Calculated properties

compound & space group & system & functional & electron affinity [eV] & lab value \\
\hline
ZrSiO4(110) & #216 & d_slab = 11.7 Å & HSE06@PBE & 3.9 & - \\
ordered Mg0.5Zn0.5O(110) & #123 & d_slab = 6.4 Å & HSE03 & 2.8 & - \\
Nb2O5(010) & #59 & d_slab = 6.4 Å & GGA-PBE & 3.9 & Nb2O5 (phase not stated): electron affinity 4.25 eV \\
gamma-InSe & #160 & two-dimensional crystal, 2L & r2SCAN+D3(BJ) & 4.5 & InSe (layered, R3m): electron affinity 4.45 eV (few layers) \\
Li2SiO3(110) & #36 & d_slab = 4.7 Å & HSE06@PBE & 1.5 & - \\
ordered Ge0.5Si0.5O2(001) & #14 & d_slab = 9.4 Å & GGA-PBE & 4.5 & - \\
rhombohedral Sb2Te3 & - & two-dimensional crystal, 2L & LDA & 4.6 & - \\
YNbO4(001) & #13 & d_slab = 10.5 Å & GGA-PBEsol & 3.7 & - \\
A-type Y2O3(11-20) & #164 & d_slab = 7.3 Å & GGA-PBEsol & 1.6 & Y2O3 (Ia-3): electron affinity 1.84 eV \\
ordered InP0.6Sb0.4(11-20) & #160 & d_slab = 6.5 Å & GGA-PBE & 4.4 & - \\
beta-Si3N4(0001) & - & d_slab = 4.4 Å & PBE+D3(BJ) & 4.7 & Si3N4 (amorphous): electron affinity 2.1 eV \\
CsBSe3(001) & #14 & d_slab = 5.9 Å & GGA-PBEsol & 3.0 & - \\
thortveitite (Sc2Si2O7) & C2/m & (110) surface, 5.1 Å film & GGA-PBE & 3.2 & - \\
SrBiSbO6(11-20) & #149 & d_slab = 5.4 Å & PBE+D3(BJ) & 5.1 & - \\
ordered MgSe0.75Te0.25(010) & #8 & d_slab = 8.6 Å & GGA-PBEsol & 3.5 & - \\
Ge2PBr & Pmn21 & sheet, 1 layer & HSE06@PBE & 4.0 & - \\